{"compound": "CoPbF6", "space_group": "R-3", "method": "PBEsol", "mean atomic volume [Å³/atom]": 15.3}
{"compound": "rhombohedral As2Ga5N2Sb", "space_group": "R3m", "method": "r2SCAN", "mean atomic volume [Å³/atom]": 19.1}
{"compound": "rhombohedral Ba2Cu2Rh", "space_group": "R-3m", "method": "SOGGA", "mean atomic volume [Å³/atom]": 29.6}
{"compound": "rhombohedral CdO8Si2Zn3", "space_group": "R-3m", "method": "r2SCAN", "mean atomic volume [Å³/atom]": 10.2}
{"compound": "orthorhombic Ag2CdGeS2Se2", "space_group": "Fmm2", "method": "HSE06", "mean atomic volume [Å³/atom]": 24.9}
{"compound": "orthorhombic CsF4KRb2", "space_group": "Imm2", "method": "r2SCAN+D3(BJ)", "mean atomic volume [Å³/atom]": 22.9}
{"compound": "cubic AlO6Pb2Ta", "space_group": "Fm-3m", "system": "at 6 GPa", "method": "HSE06", "mean atomic volume [Å³/atom]": 11.7}
{"compound": "LiNbO2", "space_group": "P63/mmc", "system": "-1% uniaxial strain along [11-20]", "method": "r2SCAN+D3(BJ)-ATM", "mean atomic volume [Å³/atom]": 9.4, "experimental value": "unstrained LiNbO2 (P63/mmc): volume = 9.66 Å³/atom (diffraction)"}
{"compound": "CdZn4S3Se2", "space_group": "R3m", "method": "vdW-DF2", "mean atomic volume [Å³/atom]": 24.5}
{"compound": "Pt", "system": "+1% uniaxial strain along [001]", "method": "r2SCAN", "mean atomic volume [Å³/atom]": 15.3, "experimental value": "unstrained Pt (Fm-3m): volume = 15.08 Å³/atom (diffraction)"}
{"compound": "cubic Ba2O6SeZn", "space_group": "Fm-3m", "system": "+1.2% biaxial strain in the (001) plane", "method": "vdW-DF3-opt1", "mean atomic volume [Å³/atom]": 12.8}
{"compound": "orthorhombic PdRb2Se2", "space_group": "Immm", "method": "HSE06", "mean atomic volume [Å³/atom]": 29.8}